Calculated properties

| Formula | Space group | Case | Functional | V/N [Å³ per atom] | experiment |
|---|---|---|---|---|---|
| Li8O25Tc6 | #1 | spin polarization neglected | r2SCAN | 12.3 | - |
| ScZrPt2 | Fm-3m | - | PBE | 18.5 | - |
| Li2BeO2 | Ibam | - | r2SCAN | 7.6 | - |
| gurimite (barium orthovanadate) | - | - | r2SCAN | 15.9 | volume = 15.70 Å³/atom (diffraction) |
| RbLuHfO4 | P2/m | - | HSEsol | 13.8 | - |
| CeCuAl | P-62m | - | PBE | 19.9 | - |
| Rh2YZr | #225 | - | r2SCAN | 18.7 | - |
| BFKO4P | #9 | - | r2SCAN | 11.7 | - |
| Lu2Ni11Si6 | #166 | spin polarization neglected | r2SCAN | 12.2 | - |
| MgZrF6 (magnesium hexafluorozirconate) | #163 | - | r2SCAN0 | 13.3 | - |
| GdMgPt2 | #194 | - | PBE | 20.1 | - |
| Hg2IBr3 | Pmc21 | - | r2SCAN+rVV10 | 33.6 | - |
| KBS2 | C2/c | - | r2SCAN+rVV10 | 21.5 | KBS2 (R-3c): volume = 24.41 Å³/atom (diffraction) |
| Ho3S6Sc | #148 | - | r2SCAN+rVV10 | 24.4 | - |
| Ca2LaO6Ru | #36 | - | r2SCAN | 15.1 | - |
| EuNi5P3 | #63 | - | PBE | 13.5 | - |